| Compound | Symmetry | System | Functional | Remark | Result | experiment |
|---|---|---|---|---|---|---|
| HfZr₅Se₆ | P-62m | - | HSE06 | - | incompressibility 108 GPa | - |
| Nb4B2SnSe | P-6m2 | - | r2SCAN | - | mean atomic volume 16 Å³/atom | - |
| scheelite LuVO₄ | - | - | HSE06 | - | lattice constant a 4.982 Å; unit-cell parameter c 11.07 Å; ρ 7.006 g/cc; average nearest-neighbour interatomic distance 1.815 Å | LuVO4 (zircon type, I41/amd): density 6.23 g/cm³ |
| Cd₆Zn₂Se₅Te₃ | P3m1 | - | PBEsol | - | calculated VBM–CBM gap 0.0 eV | - |
| BaTiP2 | R-3m | on the lattice of BaHfP2 | PET-OMat-S (machine-learned potential) | - | incompressibility 52 GPa | - |
| PbTiGeO₅ | C2/c | under 8 GPa | r2SCAN | - | strong optical absorption onset E_onset at 10 μm⁻¹ 3.015 eV; reflectivity R(λ = 589 nm) 18.45 %; index of refraction n for 589 nm light 2.506; extinction coefficient at 589 nm 0.000; index of refraction n for 193 nm light 2.177; extinction coefficient at 193 nm 1.140 | - |
| YSc₂InN | P4/mmm | +3% (100) biaxial strain | r2SCAN+rVV10 | - | DOS near EF (about ±0.2 eV) 0.531 states/eV per atom | - |
| Ni5GaP | P4/mmm | +1.6% biaxial strain in the (100) plane | HSE12 | - | calculated VBM–CBM gap 0.0 eV | - |
| AuCu₂GeTe₄ | I-42m | - | PET-MAD-S 1.6 (machine-learned potential) | - | polycrystalline shear modulus in the Voigt-Reuss-Hill approximation 19.96 GPa; Hill-averaged Young's modulus 53.52 GPa; C11 70.50 GPa; C12 50.38 GPa; C13 47.82 GPa; C33 70.71 GPa | - |
| CrHfCN | P2₁/c | - | GAM | - | DOS near EF (about ±0.4 eV) 0.357 states/eV per atom; spin polarization near the Fermi level 64.20 %; maximum atom-resolved spin moment 2.785 μB | - |
| Rh₅PtNi₄ | P3m1 | [0001] axis strained by -3.6%, remaining dimensions unchanged | r2SCAN | - | net magnetic moment μ 0.6 μ_B/atom | - |
| InAg6Al | P4/mmm | - | PBEsol | without LO-TO splitting | highest optical phonon frequency at Γ 214 cm⁻¹ | - |
| TiTaCr | Imma | - | MACE-MPA-0 (machine-learned potential) | - | polycrystalline shear modulus in the Voigt-Reuss-Hill approximation 52.23 GPa; Hill-averaged Young's modulus 141.9 GPa; isotropic Poisson ratio (VRH) 0.359; aggregate compressional wave velocity VP 4.839 km s⁻¹; transverse acoustic velocity vT in polycrystalline form 2.272 km s⁻¹; θD from the mean sound velocity 306.3 K | - |
| Ag2AuIn | P4/mmm | on the lattice of Ni2AuIn | PBEsol | - | θD from the mean sound velocity 254.6 K | - |
| InSnO₃ | P-31m | - | LAK | - | hole effective mass (harmonic mean over directions) 0.912 m_e | - |
| RhSi₄O₁₀ | P4/ncc | - | HSE06+D3 | - | ρ 2.974 g/cc; average nearest-neighbour interatomic distance 1.627 Å; lattice constant a 7.372 Å; unit-cell parameter c 15.42 Å; mean distance d_avg of the 4 nearest atoms from the Rh site 1.861 Å | - |
| Ca₃Ag₂Sn | P4/mmm | - | LDA | - | E_form -0.5 eV atom⁻¹ | - |
| La₂Pd₄GaAl₃ | P-4m2 | - | r2SCAN | - | mean atomic volume 20 Å³/atom | - |
| Ni₃In₂Bi | P-6m2 | - | LDA | - | DOS near EF (about ±0.4 eV) 0.517 states/eV per atom | - |
| Fe₃AlSn₂ | P6/mmm | - | PBEsol | - | wavenumber of the lowest-lying optical phonon at the Brillouin zone centre (negative if imaginary) 112.1 cm⁻¹ | - |
| MgAg₂SiTe₄ | I-42m | ε_[110] = -1%, uniaxial | HSE06 | - | average lateral strain 0.348 % | - |
| TaPd | Pm-3m | - | vdW-DF3-opt1 | - | E_form 0.0 eV atom⁻¹ | - |
| Ca₄BiTe₂Br | Cmme | - | HSE06 | - | calculated VBM–CBM gap 1.0 eV | - |
| CsTlRuBr6 | I-4m2 | - | HSE06 | - | net magnetic moment μ 0.2 μ_B/atom | - |
| B2 YAs | - | - | rMS-RPBEl | - | mean atomic volume 23 Å³/atom | YAs (Fm-3m): volume 24.21 Å³/atom (diffraction) |
| C₃H₁₂AlN | R3m | - | HSE06+D3 | doubtful: two programs disagree under rVV10 | lattice constant a 9.165 Å; unit-cell parameter c 6.562 Å | - |
| CoSc₂O | R-3m | - | HSE06 | - | calculated VBM–CBM gap 0.0 eV | - |
| LaSb | P4/mmm | - | LDA | - | mean atomic volume 29 Å³/atom | LaSb (Fm-3m): volume 33.93 Å³/atom (diffraction) |
| SnGe3Se2Te2 | R3m | - | r2SCAN+rVV10 | - | effective mass of electrons 0.31 m_e | - |
| BaTiO₃ | P6₃/mmc | - | HSE06 | - | mean atomic volume 15 Å³/atom | BaTiO3 (R3m): volume 12.85 Å³/atom (diffraction) |
| ordered Hf₀.₅Ti₀.₅Te₂ | P-1 | - | HSE06+D3(BJ) | - | calculated VBM–CBM gap 0.0 eV | - |
| ZrHg2Sb | I-4m2 | -2.4% biaxial strain in the (001) plane, other dimensions held | HSE06 | - | DOS near EF (about ±0.2 eV) 0.343 states/eV per atom; average electron speed at the Fermi level 6.199 10⁵ m/s; E_strain 19.28 meV/atom; average in-plane stress (tensile positive) -6.035 GPa | - |